Nb3WO8 [C2/m]
functional: GGA-PBEsol
heat of formation: -2.42 eV per atom

AlIn<sub>2</sub>Ga<sub>9</sub>N<sub>12</sub> [Cm]
functional: SevenNet-0 (machine-learned potential)
mean atomic volume: 12.3 Å³/atom

Ga<sub>2</sub>AlInO<sub>6</sub> [R3], neutral vacant gallium site (site 2 of 2), simulation box of 40 atoms
functional: GGA-PBEsol
average outward breathing displacement of the defect's nearest neighbours: 0.175 angstrom
maximum host-atom displacement: 0.249 angstrom

ScInAl<sub>2</sub>O<sub>6</sub> [R3]
functional: r2SCAN meta-GGA
conduction-band effective mass: 0.44 m_0

TiSnS<sub>2</sub>Se<sub>2</sub> [Pm], nanosheet, 2-layer-thick film
functional: PBE+D3(BJ)
average nearest-neighbor distance: 2.505 angstrom
thickness between the outermost atoms: 8.955 angstrom
mean layer spacing: 5.931 angstrom

ordered SnSe<sub>0.5</sub>S<sub>1.5</sub>, neutral antisite tin on the selenium sublattice in a sheet, simulation box of 36 atoms
functional: GGA-PBE
thickness between the outermost atoms: 4.052 angstrom
average outward breathing displacement of the defect's nearest neighbours: 0.155 angstrom
maximum host-atom displacement: 0.725 angstrom

2H ε-GaSe, nanosheet, 4-layer-thick film
functional: HSE06@PBE
calculated smallest direct gap: 1.825 eV
observed: bulk GaSe (2H epsilon layered hexagonal, P-6m2): smallest direct gap 2.02 eV (300 K, optical absorption)

TiVO<sub>4</sub> [Pmn2<sub>1</sub>]
functional: PBE+U
calculated E<sub>gap</sub>: 1.17 eV

ordered Sc<sub>0.5</sub>Al<sub>0.5</sub>N [P4/mmm], neutral vacant aluminum site, simulation box of 32 atoms
functional: GGA-PBEsol
average outward breathing displacement of the defect's nearest neighbours: 0.211 angstrom
maximum host-atom displacement: 0.237 angstrom

AgP2 [P21/c], (001) surface, 14.2 Å film
functional: HSE06@PBE
remark: doubtful: the step to a band edge, which was taken from another method's bands, may not hold here
calculated E<sub>gap</sub>: 0.51 eV

Bi<sub>3</sub>SbTe<sub>6</sub> [Cm]
functional: PBE+D3(BJ)
calculated E<sub>gap</sub>: 0.17 eV

gray As, nanosheet, 2-layer-thick film
functional: rev-vdW-DF2
average nearest-neighbor distance: 2.527 angstrom
thickness between the outermost atoms: 5.124 angstrom
mean layer spacing: 3.761 angstrom

SnPtS<sub>4</sub> [P2/m], nanosheet, 1L
functional: rev-vdW-DF2
EA: 5.07 eV

InBP<sub>2</sub> [P3m1], (11-20) facet, thickness t = 3.7 Å
functional: GGA-PBE
EA: 4.35 eV

1T-HfSe2 [P-3m1], sheet, 3 layers
functional: CHGNet 0.3.0+D3(BJ) (machine-learned potential)
cleavage energy E<sub>cl</sub>: 0.46 J/m^2

WMo<sub>2</sub>Si<sub>6</sub>, film, in (001) orientation,, ~10 Å slab cut parallel to {100} of the tetragonal parent structure, with Ti occupying the outermost Mo sites
functional: GGA-PBEsol
E<sub>vac</sub> − E<sub>F</sub>: 4.44 eV

Sn<sub>2</sub>BiSb<sub>3</sub>Te<sub>8</sub> [Pm], nanosheet, 1L
functional: PET-OMat-S (machine-learned potential)
remark: doubtful: it includes the strain energy of another functional's geometry
heat of formation: -0.20 eV per atom

ordered GaP<sub>0.8</sub>As<sub>0.2</sub> [R3m], (11-20) facet, thickness t = 7.8 Å
functional: GGA-PBEsol
surface formation energy: 0.82 J/m^2

LiNbO3-type LiTaO<sub>3</sub>, hafnium atom occupying a tantalum lattice site, 25% Hf substitution
functional: PBE0
calculated occupied-unoccupied gap: 0.000 eV
total spin moment per cell: 1 Bohr magnetons
largest atomic spin magnetic moment: 0.283 Bohr magnetons

zinc blende GaN, (110) facet, thickness t = 8.0 Å
functional: PBE+D3(BJ)
IP: 5.68 eV
observed: GaN (P63mc): ionisation energy 7.5 eV (p-type; sum of electron affinity and band gap)

In<sub>2</sub>GaTe<sub>2</sub>Se [P3m1], germanium atom occupying a gallium lattice site, sublattice concentration 1/4
functional: optB88-vdW
DOS near E<sub>F</sub> (about ±0.4 eV): 0.429 states/eV per atom

Na<sub>2</sub>Li<sub>2</sub>TeSe [R3m]
functional: GGA-PBEsol
calculated E<sub>gap</sub>: 2.08 eV

ordered Ta<sub>0.75</sub>Nb<sub>0.25</sub>N [Pmm2], molybdenum atom occupying a tantalum lattice site (site 2 of 3), sublattice concentration 1/12
functional: MACE-MPA-0 (machine-learned potential)
substitution energy E<sub>sub</sub>: 1.63 eV

ordered Sn<sub>0.5</sub>Ge<sub>0.5</sub>Se [P2<sub>1</sub>/m], nanosheet, 1L
functional: HSE06@PBE
IP: 5.00 eV

Na<sub>3</sub>YCl<sub>6</sub> [R-3], (11-20) facet, thickness t = 7.0 Å
functional: GGA-PBEsol
average nearest-neighbor distance: 2.575 angstrom
film thickness measured between the outermost atomic centers: 6.137 angstrom
shortest interatomic distance: 2.510 angstrom

RhCo [C2/m], (001) surface, 7.9 Å film
functional: r2SCAN meta-GGA
E<sub>vac</sub> − E<sub>F</sub>: 4.64 eV

wurtzite MgTe, (11-20) facet, thickness t = 11.4 Å
functional: DFT-LDA
EA: 3.64 eV

Ni2ZnGa, (110) film, about 8 Å thick
functional: GGA-PBE
DOS near E<sub>F</sub> (about ±0.2 eV): 0.534 states/eV per atom

fluorite-type AuAl<sub>2</sub>, (110) facet, thickness t = 8.6 Å
functional: SevenNet-l3i5 (machine-learned potential)
surface formation energy: 0.98 J/m^2

zinc blende InP [F-43m], (110) facet, thickness t = 8.4 Å
functional: r2SCAN meta-GGA
IP: 5.48 eV
observed: ionisation energy 5.69 eV ((110) face, photothreshold)

CoNiSi<sub>4</sub> [R-3m]
functional: DFT-LDA
lattice constant a: 3.749 angstrom
lattice parameter c: 18.41 angstrom
ρ<sub>calc</sub>: 5.111 g/cm³
average nearest-neighbor distance: 2.279 angstrom
shortest interatomic distance: 2.265 angstrom

HfS2, sheet
functional: GGA-PBE
IP: 6.40 eV